Calculated properties

PBE run on Cl₆Cs₂Ti (Fm-3m) finished: average volume per atom = 33.0 Å3/atom [experimental value: volume 29.64 Å³/atom (diffraction)]
r²SCAN run on Al₄MoTi₄ (P2/m) finished: crystal density = 4.59 g cm⁻³, atomisation energy per atom = 4.69 eV/atom, density of states at the Fermi level = 0.77 per eV per atom
r²SCAN run on Li3Ti3As4 (P-3m1) (remark: the magnetic order is undecided) finished: maximum on-site magnetic moment = 0.43 μB, net magnetization = 0.06 T, magnitude of the spin polarization at the Fermi level = 45 %, ferromagnetic stabilization energy relative to the lowest competing magnetic order = 0.0 meV per magnetic atom
HSE06 run on K₃P₇ (R3m) finished: theoretical minimum direct band gap = 3.05 eV
r²SCAN run on Ce₂Ni₃Si₅ (Ibam) finished: average volume per atom = 15.6 Å3/atom
r²SCAN run on GdIrPt (P4₁22) finished: maximum on-site magnetic moment = 7.11 μB, net magnetization = 1.51 T, magnitude of the spin polarization at the Fermi level = 0.0 %, ferromagnetic stabilization energy relative to the lowest competing magnetic order = 13 meV per magnetic atom
r2SCAN+rVV10 run on Bi₂Ni (Pmma) finished: magnetic moment = 0.00 Bohr magnetons per atom
HSE06 run on FO₃SeY (P2₁/m) finished: magnetic moment = 0.00 Bohr magnetons per atom